| Crystal | Space group | System | Theory | Remark | Result | measured |
|---|---|---|---|---|---|---|
| Sc₃In₂Al intermetallic | P4/mmm | indium-site cadmium (CdIn), sublattice concentration 1/8 | mBEEF | - | electronic DOS in a window of about ±0.4 eV centered on the Fermi energy 0.746 states/eV per atom | - |
| Ga6 In1 P3 Sb4 | Cm | - | SCAN | - | theoretical electronic gap between occupied and empty levels 0.000 eV | - |
| calcium peroxide | Pna2₁ | (010) slab, 7.2 Å thick layer | DFT (PBEsol) | - | E_surf 1.22 J/m² | - |
| titanium vanadium gallium sulfide Ti₂V₂GaS₈ | Imm2 | - | HISS | doubtful | theoretical band gap 0.86 eV | - |
| B2 Ca1 Co2 N1 | I4/mmm | (100) slab, 5.1 Å thick layer | HSE06 hybrid DFT | - | net magnetization 0.56 μB per atom | - |
| A15 Ti3Ir | Pm-3n | Cu substituting for Ti, 1 in 24 | DFT (PBEsol) | - | ΔE_sub 0.48 eV | - |
| LiTiPtAl intermetallic | P4/nmm | - | r2SCAN meta-GGA | - | electronic DOS in a window of about ±0.4 eV centered on the Fermi energy 0.471 states/eV per atom | - |
| Sc₂AgGa₂ intermetallic | C2/m | (010) slab, 8.5 Å thick layer | DFT (PBEsol) | - | E_surf 1.54 J/m² | - |
| niobium oxide Nb₄O₅ | P4₂/nmc | niobium-site zirconium (ZrNb), sublattice concentration 1/16 | optPBE-vdW | doubtful: it includes the strain energy of another functional's geometry | ΔE_sub -1.15 eV | - |
| Ge1 Hf1 S1 | P4/nmm | germanium-site aluminum (AlGe), sublattice concentration 1/8 | MS1 | doubtful: it includes the strain energy of another functional's geometry | ΔE_sub 0.01 eV | - |
| Mg₃TiRh₄ intermetallic | P4/mmm | rhodium-site palladium (PdRh), sublattice concentration 1/16 | HSE06 hybrid DFT | - | ΔE_sub -0.25 eV | - |
| CuZn₂Al intermetallic | I4/mmm | (100) slab, 5.6 Å thick layer | v2-sregTM | doubtful | electronic DOS in a window of about ±0.2 eV centered on the Fermi energy 0.350 states/eV per atom | - |
| YSc7N8 | Fm-3m | neutral Y-on-Sc antisite (site 2 of 2), 32-atom cell | WC | - | theoretical electronic gap between occupied and empty levels 0.024 eV | - |
| Cu₃Sn intermetallic | P6₃/mmc | - | MACE-MPA-0 (machine-learned potential) | - | volume 14.5 Å3/atom | Cu3Sn (Cmcm): volume 14.29 Å³/atom (293 K, diffraction) |
| HfGe2BiO8 | I-4m2 | (100) surface, 3.4 Å film | DFT-LDA | - | electronic DOS in a window of about ±0.2 eV centered on the Fermi energy 0.232 states/eV per atom | - |
| IrPTe | Pbca | Sn substituting for P, 1 in 8 | HSE06 hybrid DFT | - | theoretical largest eigenvalue gap in the neighborhood of the Fermi level 1.109 eV; theoretical electronic gap between occupied and empty levels 0.000 eV | - |